First-principles data

Mn₂VO₄ (#12) was studied in r2SCAN, where its largest atomic moment equals 3.90 μB, its magnetisation equals 0.00 T, its size of the spin polarisation at Fermi level equals 0.0 % and its lead of parallel spins over the best other order equals -91 meV per magnetic atom.

ScFe₆Co₆ (#12) was studied in r2SCAN, where its largest atomic moment equals 3.07 μB, its magnetisation equals 2.02 T, its size of the spin polarisation at Fermi level equals 8 % and its lead of parallel spins over the best other order equals 84 meV per magnetic atom.

L10 iron palladium was studied in r2SCAN, where its largest atomic moment equals 3.26 μB, its magnetisation equals 1.49 T, its size of the spin polarisation at Fermi level equals 59 % and its lead of parallel spins over the best other order equals 88 meV per magnetic atom. In experiments on it, the ordered moment is 3.01 μB (for Fe, extrapolated from room temperature to 0 K, by neutron diffraction). In experiments on FePd (L1_0, P4/mmm), the saturation magnetisation is 1.382 T (298 K).

GdRu₄Sn₆ (#121) was studied in r2SCAN, where its largest atomic moment equals 7.10 μB, its magnetisation equals 0.36 T, its size of the spin polarisation at Fermi level equals 3 % and its lead of parallel spins over the best other order equals -4 meV per magnetic atom.

Within r2SCAN, Mn₂FePd₆Zn (#119) is found to have a largest atomic moment of 4.06 μB, a magnetisation of 0.00 T, a size of the spin polarisation at Fermi level of 0.0 % and a lead of parallel spins over the best other order of -122 meV per magnetic atom.

RuMoF₆ (#225) was studied in r²SCAN+U, where its largest atomic moment equals 1.71 μB and its magnetisation equals 0.00 T.

vanadium monoxide (VO) (#12) was studied in r2SCAN, where its largest atomic moment equals 2.02 μB, its magnetisation equals 0.00 T and its lead of parallel spins over the best other order equals -448 meV per magnetic atom.

GdHgCd₂ (#63) was studied in r2SCAN, where its largest atomic moment equals 7.20 μB, its magnetisation equals 0.00 T, its size of the spin polarisation at Fermi level equals 0.0 % and its lead of parallel spins over the best other order equals -9 meV per magnetic atom.

Ba2NiWO6 (R-3m) was studied in r2SCAN, where its largest atomic moment equals 1.69 μB, its magnetisation equals 0.17 T and its lead of parallel spins over the best other order equals 0.0 meV per magnetic atom. Experimentally, Ba2NiWO6 (perovskite, Fm-3m) has an ordered moment of 2.3 μB (for Ni, neutron diffraction).

Within r2SCAN, Mn₃Rh₄Al (#123) is found to have a largest atomic moment of 3.94 μB, a magnetisation of 0.00 T, a size of the spin polarisation at Fermi level of 0.0 % and a lead of parallel spins over the best other order of -15 meV per magnetic atom.

CsTi₂ICl₄ (#65) was studied in r²SCAN+U+rVV10, where its largest atomic moment equals 1.49 μB, its magnetisation equals 0.00 T and its lead of parallel spins over the best other order equals -85.4 meV per magnetic atom.

TiMnFe₄Si₂ (#123) was studied in PBE, where its largest atomic moment equals 2.44 μB, its magnetisation equals 0.39 T, its size of the spin polarisation at Fermi level equals 100 % and its lead of parallel spins over the best other order equals 31 meV per magnetic atom.